Simulation summary

monoclinic SiAs (space group C2/m), at 6 GPa / r²SCAN+D3(BJ)+SOC / calculated band gap: 0.51 eV [measured: SiAs (C2/m) at ambient pressure: band gap = 1.45 eV (powder, diffuse reflectance)]
Ga$_5$Y$_3$O$_4$ (space group C2) / HSEsol / calculated band gap: 0.00 eV
AuSrSb (space group P$\bar{6}$m2), -1.6% uniaxial strain along [11-20] / DFT-PBEsol / calculated band gap: 0.00 eV
AlScB$_4$ (space group P6/mmm), 1 + 1 superlattice / mBEEF / calculated band gap: 0.00 eV